Pb6Te3SeS2 (space group Pmmm) by PBEsol → volume per atom 30.1 A^3/atom
Rb2HOBr (space group P21/m) by PET-OMat-S (machine-learned potential) → volume per atom 27.6 A^3/atom
CaMgYZn (space group F-43m) by r2SCAN → volume per atom 25.9 A^3/atom
LuAlF6 (space group Fm-3m) by r2SCAN → volume per atom 15.2 A^3/atom
Zn2CdInGa2 (space group P4mm) by r2SCAN → volume per atom 19.1 A^3/atom
selenium dioxide (space group Pmc21) by rev-vdW-DF2 (remark: doubtful: it relaxed to a cell whose proportions differ from the given one's by over 8%) → volume per atom 14.2 A^3/atom; vs experiment: SeO2 (P42/mbc): volume = 14.65 Å³/atom (173 K, diffraction)
Ru4IrPtNi2Al8 (space group Fmm2) by PBEsol → volume per atom 13.0 A^3/atom
Ba2Sr2PbGeS8 (space group Pm) by PBEsol → volume per atom 26.9 A^3/atom
BaHfAs2 (space group C2/m) by PBEsol → volume per atom 25.5 A^3/atom
Au2AsPO8 (space group P-4) by HSE06 → volume per atom 13.3 A^3/atom
CrNiP (space group Pnma) by PET-OMat-S (machine-learned potential) (remark: not the ground state) → volume per atom 11.5 A^3/atom
Sr4SnO6 (space group R-3c) by MACE-MPA-0 (machine-learned potential) → volume per atom 16.0 A^3/atom
Ca2GaGeAs (space group P21/m) by PET-OMAD-S (machine-learned potential) → volume per atom 25.1 A^3/atom
BaLaF5 (space group P4/mmm) by r2SCAN → volume per atom 15.5 A^3/atom
V3W2Al (space group P4/mmm) by PET-OMat-S (machine-learned potential) → volume per atom 14.7 A^3/atom
LaSiO3F (space group P-62m) by r2SCAN → volume per atom 13.8 A^3/atom; vs experiment: LaSiO3F (P-62c): volume = 13.15 Å³/atom (diffraction)
Sc2Hf2Ir3 (space group C2/m) by r2SCAN → volume per atom 19.0 A^3/atom
Y2Cu8Al3Ga (space group P-4m2) by PBEsol → volume per atom 14.5 A^3/atom
Zr2AuAl2 (space group P4/mbm) by PET-OMat-S (machine-learned potential) → volume per atom 19.0 A^3/atom
Sr2ZrPbO6 (space group R3) by PBEsol → volume per atom 14.2 A^3/atom
LiAlTe2 (space group I-42d) by PET-MAD-S 1.6+D3(BJ) (machine-learned potential) → volume per atom 29.3 A^3/atom
CsLiCdTe2 (space group I-4m2) by PBEsol → volume per atom 32.6 A^3/atom
Ca2Mg3In2 (space group P-1) by PET-MAD-S 1.6 (machine-learned potential) → volume per atom 27.1 A^3/atom
FeCo2Al3 (space group P4/mmm) by PET-OMat-S (machine-learned potential) → volume per atom 11.7 A^3/atom
ScNbCo2 (space group P4/mmm) by PBEsol → volume per atom 14.4 A^3/atom
ScAgAl (space group P-62c) by HSE06 → volume per atom 18.8 A^3/atom
PbGeN6Br2 (space group Pm) by r2SCAN → volume per atom 18.1 A^3/atom
Zr8In4AlGa3 (space group I4/mmm) by PBEsol → volume per atom 19.8 A^3/atom
In3Ga3AsP5 (space group Pm) by GFN1-xTB (tight binding) → volume per atom 25.5 A^3/atom
Zn2SnSeS3 (space group Cm) by HSE06 → volume per atom 23.4 A^3/atom
MgHgZn2Te3Se (space group P1) by PBEsol → volume per atom 29.1 A^3/atom
Pd5Au7 (space group C2/m) by EAM (force field) → volume per atom 16.1 A^3/atom